* KMgZnBO3Br2 (R3): MS1 formation energy from the elements -2.12 eV per atom
* ScHfIr2 (C2/m): N12 mean density of states in a window of roughly ±0.4 eV centred on EF 0.557 states/eV per atom
* CaMg3Rh4N4 (I-42m): AM05 theoretical energy gap 0.00 eV
* ordered Cd0.8Hg0.2S0.8Te0.2 (Imm2): DFT-HSE06 (remark: without LO-TO splitting) ω_max(Γ) 276 cm⁻¹
* MgCd3Zr4Zn4 (I4mm): DFT-r2SCAN mean density of states in a window of roughly ±0.4 eV centred on EF 0.508 states/eV per atom, highest Γ-point phonon frequency of the simulation cell 221.6 cm⁻¹, energy of mixing ΔE_mix (reference states: MgZrZn and CdZrZn, both in space group P4/nmm) -13.90 meV per atom
* Y2Sc2O (P4/mmm): DFT-PBEsol mean atomic volume 20.8 Å^3/atom
* MgHfZnGa (Pmmm), (010) plane strained biaxially by +0.75%: DFT-HSE06 (remark: without LO-TO splitting) ω_max(Γ) 291 cm⁻¹
* Al2TeS2 (Cc): DD-RSH-CAM theoretical energy gap 2.39 eV
* Hf2Ta2CN (Cmmm): PET-OMAD-S (machine-learned potential) formation energy from the elements -0.90 eV per atom
* Ti3VC2P2 (P3m1): PET-OMAD-S (machine-learned potential) (remark: without LO-TO splitting) ω_max(Γ) 620 cm⁻¹
* SnSe2 (I-42d), -1.5% uniaxial strain along [110]: vdW-DF2 (remark: doubtful: it relaxed to a cell whose proportions differ from the given one's by over 8%) mean atomic volume 35.0 Å^3/atom [experiment: unstrained SnSe2 (P-3m1): volume = 25.73 Å³/atom (diffraction)]
* MgIn2SnO6 (P-3m1): PET-OMat-S+D3(BJ) (machine-learned potential) (remark: without LO-TO splitting) ω_max(Γ) 661 cm⁻¹
* Mg6Ir2Au (P-3m1): PET-OMAD-S (machine-learned potential) C44 18.33 GPa, VRH Poisson's ratio 0.347, polycrystalline longitudinal sound velocity 3.846 km/s, polycrystalline transverse sound velocity 1.860 km/s, Debye temperature from elastic wave velocities 242.8 K
* tetragonal PtS, uniaxially strained by +2% along [100], zero transverse strain: GW (G₀W₀@r²SCAN) theoretical direct gap Eg,dir 1.403 eV [experiment: unstrained PtS (tetragonal, B17, P42/mmc): optical gap = 0.8 eV (polycrystal)]
* Te2Se (P63mc), at 1.5 GPa: r²SCAN+D3(BJ) lowest optical-branch frequency at the BZ center (negative for an imaginary mode) 24.73 cm⁻¹
* NaSrAs (F-43m): RPA@r²SCAN formation energy from the elements -1.01 eV per atom
* Nb2IrCu (P4/mmm), with the lattice vectors of Nb2IrPd: WC mean density of states in a window of roughly ±0.2 eV centred on EF 0.920 states/eV per atom, ⟨vF⟩ 4.354 10⁵ m/s
* Mg2Cu3P (R-3m): DFT-HSE06 formation energy from the elements -0.19 eV per atom
* Mg2Pt3Zn3 (Amm2): DFT-HSE06 theoretical energy gap 0.00 eV
* ordered BeMgSe1.5Te0.5 (R3m): PET-MAD-S 1.6 (machine-learned potential) bulk modulus B 50 GPa
* TaMo2Mn (Immm): DFT-PBEsol polycrystalline transverse sound velocity 2.974 km/s, Debye temperature from elastic wave velocities 404.7 K
* ordered InAs0.25P0.25Sb0.5 (I-4), uniaxially strained by +2% along [001], zero transverse strain: Hartree-Fock elastic strain energy 4.130 meV per atom, stress along the uniaxial loading direction (positive for tension) 2.055 GPa
* ordered In0.5Ga0.5S (I4/mcm): DFT-r2SCAN (remark: without LO-TO splitting) ω_max(Γ) 383 cm⁻¹
* LuSnO2 (C2/m): SevenNet-l3i5 (machine-learned potential) mean atomic volume 16.5 Å^3/atom